Computed values

## monoclinic Na2NiO4Pb in P2/m, no. 10
HSE results
remark: doubtful
theoretical widest band gap in the vicinity of the Fermi level: 2.068 eV

## ScZrGe in P4/nmm, (001) surface, 22.5 Å film
GAM results
work function φ: 3.1 eV

## monoclinic MgNa6Sn2 in C2/m, no. 12, (0 0 1) surface, film thickness 9.2 Å
r²SCAN results
mean distance to the closest neighbouring atom: 3.075 angstrom
film thickness t from the outermost nuclear positions: 6.626 angstrom
minimum atomic pair distance r_min: 2.781 angstrom

## rhombohedral InSc2Se in R-3m, no. 166, (11-20) surface, film thickness 7.3 Å
HISS results
theoretical energy band gap: 0.0 eV

## Ga2S2Se in C2/m
rev-vdW-DF2 results
DOS within ~0.4 eV of EF: 0.231 states/eV per atom

## cubic InTi3 in Pm-3m, no. 221, (1 1 1) surface, film thickness 4.7 Å
HSE results
remark: doubtful: it includes the strain energy of another functional's geometry
E_surf: 1.8 J m-2

## monoclinic Mo4SSe6Te in Pm, no. 6, neutral Mo monovacancy (V_Mo) (site 3 of 4), supercell size: 24 atoms, reference: pure elements
DFT-LDA results
remark: doubtful: it includes the strain energy of another functional's geometry
E_f: 4.4 eV

## tetragonal CuGa2PtSr in P4/nmm, no. 129
TM results
remark: doubtful: it includes the strain energy of another functional's geometry
ΔEf: -0.5 eV atom⁻¹

## chalcopyrite CuGaTe2, Ru substituting for Cu (Ru_Cu), site fraction 1/10
HSE results
theoretical widest band gap in the vicinity of the Fermi level: 1.155 eV
theoretical electronic gap between occupied and empty levels: 1.155 eV
total magnetization of the cell: 3 Bohr magnetons
maximum local spin moment: 2.050 Bohr magnetons
measured: undoped CuGaTe2 (chalcopyrite, I-42d): band gap = 1.23 eV

## monoclinic Hf2Mo3Si4 in P21/c, no. 14, (1 0 0) surface, film thickness 12.5 Å
HISS results
remark: doubtful: it includes the strain energy of another functional's geometry
E_surf: 2.1 J m-2

## monoclinic S2Sb in C2/m, no. 12
TM results
theoretical direct band gap: 0.928 eV

## monoclinic Ge2SSb4Te7 in Pm, no. 6
MS1 results
remark: doubtful: it includes the strain energy of another functional's geometry
ΔEf: -0.1 eV atom⁻¹

## tetragonal AuFeGa2Rh4 in P4/mmm, no. 123
GGA-PBEsol results
cell parameter a: 4.048 angstrom
length of lattice vector c: 6.756 angstrom
mass density: 12.06 g cm⁻³
mean distance to the closest neighbouring atom: 2.597 angstrom
average distance from Au to its 12 nearest neighbors: 2.767 angstrom

## triclinic CdCsLiO2 in P-1, no. 2, (0 1 0) surface, film thickness 11.2 Å
GGA-PBEsol results
E_surf: 0.5 J m-2

## tetragonal Ag3CuZn12 in P4/mmm, no. 123
r²SCAN results
DOS within ~0.4 eV of EF: 0.261 states/eV per atom

## trigonal Mg5O6Zn in P-3m1, no. 164, Hg substituting for Zn (Hg_Zn), site fraction 1/4
r2SCAN+D3(BJ)-ATM results
substitution energy E_sub: 4.0 eV

## tetragonal Au3Ga4PdY2 in P-4m2, no. 115, neutral Ga monovacancy (V_Ga) (site 3 of 3), 30-atom supercell
HSE results
DOS within ~0.4 eV of EF: 0.371 states/eV per atom

## tetragonal Au2Ge2La in I4/mmm, no. 139, neutral La monovacancy (V_La), supercell size: 25 atoms, reference: pure elements
PET-OMat-S (machine-learned potential) results
E_f: 3.8 eV

## tetragonal MnSn4Te5 in I4, no. 79, (1 1 0) surface, film thickness 13.8 Å
HSE12s results
remark: not the ground state
theoretical energy band gap: 0.8 eV

## cubic MoTaW2 in Fm-3m, no. 225, (1 1 0) surface, film thickness 4.5 Å
HSE03+SOC results
work function φ: 4.6 eV

## tetragonal Au2IrMg3 in P4/mmm, no. 123, (1 1 0) surface, film thickness 13.4 Å
r2SCAN+SOC results
DOS within ~0.2 eV of EF: 0.385 states/eV per atom

## CsNa2H3 in Immm, (100) surface, 8.2 Å film
HSEsol results
electron affinity χ: 0.8 eV

## FrPbSb in C2/m
optB86b-vdW results
theoretical energy band gap: 0.0 eV

## tetragonal Co4Cr in I4/m, no. 87
r²SCAN results
remark: doubtful
mean atomic volume: 11 Å3/atom

## Ca3SiO in Pm-3m
r²SCAN results
theoretical energy band gap: 0.2 eV
measured: Ca3SiO (Pnma): band gap = 0.87 eV (powder, diffuse reflectance)

## tetragonal AuIn3Zr4 in P4/mmm, no. 123
PET-OMAD-S (machine-learned potential) results
lowest Γ-point phonon frequency excluding acoustic modes (imaginary reported as negative): 51.81 cm⁻¹

## CaRhSn2, slab model of the (001) surface, ≈15 Å thick, Sn → In substitution at the outermost Sn sites
r²SCAN results
work function φ: 4.0 eV

## orthorhombic Au3Ga4IrLa2 in C222, no. 21, Ag substituting for Au (Ag_Au) (5-fold site), site fraction 1/9
r²SCAN results
DOS within ~0.4 eV of EF: 0.531 states/eV per atom

## tetragonal FO3ScSr2 in P4/nmm, no. 129, (1 0 0) surface, film thickness 8.0 Å
GGA-PBEsol results
electron affinity χ: 1.3 eV

## trigonal Ag6InSr2 in P-3m1, no. 164
r2SCAN+SOC results
mean atomic volume: 23 Å3/atom

## rhombohedral AgAu2Zn4 in R-3m, no. 166, (10-11) surface, film thickness 11.1 Å
r2SCAN+SOC results
remark: doubtful: it includes the strain energy of another functional's geometry
E_surf: 1.1 J m-2

## Sn5Ge8C in Cm, In substituting for Sn (site 5 of 5), 1 in 15
GGA-PBEsol results
DOS within ~0.4 eV of EF: 0.130 states/eV per atom